Computed values

AlGaTe2 (P4/mmm), 1 + 1 superlattice by SevenNet-0 (machine-learned potential) -> ΔH_f -0.19 eV/atom
RbZnAs (P63/mmc) by r2SCAN -> m_e* 0.08 m0
PtPdNiAl (Pmmm) by r2SCAN -> density of states within about 0.4 eV of the Fermi energy 0.596 states/eV per atom, spin polarization near the Fermi level -51.82 %, max. Γ phonon freq. (computed cell) 273.2 cm⁻¹, largest on-site spin moment 0.653 μ_B
Ni8N (Fm-3m) by HSE12s -> net spin moment 0.76 μB/atom
NbS2H, isolated sheet, 2L, parallel, top-layer S over bottom-layer H by HSE06+D3 -> IP 6.80 eV
ordered K0.5Na0.5YbSe2 (P-3m1), superlattice with 2/2 periodicity by PBEsol -> m_e* 0.48 m0
Fe2PtPdSi2 (P4mm) by WC -> ΔH_f -0.49 eV/atom
AuInGeSe2S2 (C2), superlattice with 1/1 periodicity by PBE0 -> calculated band gap E_g 2.23 eV
AlB2-type ZrB2 by PET-OMat-S (machine-learned potential) -> ΔH_f -0.99 eV/atom; vs experimental value: formation enthalpy = -78 kcal/mol (single crystal, 298.15 K)
NiPtAuZn (P4/mmm), 1 + 1 superlattice by LDA -> density of states within about 0.4 eV of the Fermi energy 0.966 states/eV per atom, largest on-site spin moment 0.000 μ_B
MgPd3 (Pmmn) by PET-OMat-S (machine-learned potential) -> ΔH_f -0.48 eV/atom
CuHg2GaSe4 (I-42m) by SevenNet-0 (machine-learned potential) -> c44 19.93 GPa, Poisson's ratio (Hill) 0.365, isotropic aggregate V_P 3.207 km/s, aggregate shear-wave velocity V_S 1.478 km/s, Θ_D (elastic) 166.3 K
TiSiO4 (I41md) by LDA -> reciprocal of the direction-averaged inverse hole effective mass 1.544 m0
Ca2Cu2AsSb (Pmma) by PBEsol -> V/N 21.1 Å^3/atom
RuSb (Pnma) by PBEsol -> V/N 18.2 Å^3/atom; vs experimental value: volume = 18.15 Å³/atom (diffraction)
Ta2Ni3 (P4/nmm) by PBEsol -> V/N 13.3 Å^3/atom
ordered Sc2Sn0.5Ge0.5S (P2/m), superlattice with 1/1 periodicity by r2SCAN -> calculated band gap E_g 0.00 eV
tetragonal scheelite BiVO4 (I41/a) by PBEsol (remark: doubtful: two programs disagree under PBEsol) -> Im(ñ) at 589 nm 0.350
rock-salt ZrC by AM05 -> calculated band gap E_g 0.00 eV
Hf2InC (R-3m) by r2SCAN -> ΔH_f -0.82 eV/atom
Pd2AgAl (P4/mmm) by HSE06 -> V/N 15.2 Å^3/atom
SnSe2 (I-42d) by PBEsol+D3(BJ) (remark: doubtful: it relaxed to a cell whose proportions differ from the given one's by over 8%) -> V/N 27.4 Å^3/atom; vs experimental value: SnSe2 (P-3m1): volume = 25.64 Å³/atom (diffraction)
CaMgPN3 (Cm), superlattice with 2/2 periodicity by RS-DDH -> reflectivity at 589 nm 10.89 %, refractive index at 589 nm 1.985, Im(ñ) at 589 nm 0.000, refractive index at 193 nm 2.574, Im(ñ) at 193 nm 0.323
ordered ZnSi0.5Ge0.5P2 (Pc), superlattice with 2/2 periodicity by BEEF-vdW -> density of states within about 0.4 eV of the Fermi energy 0.135 states/eV per atom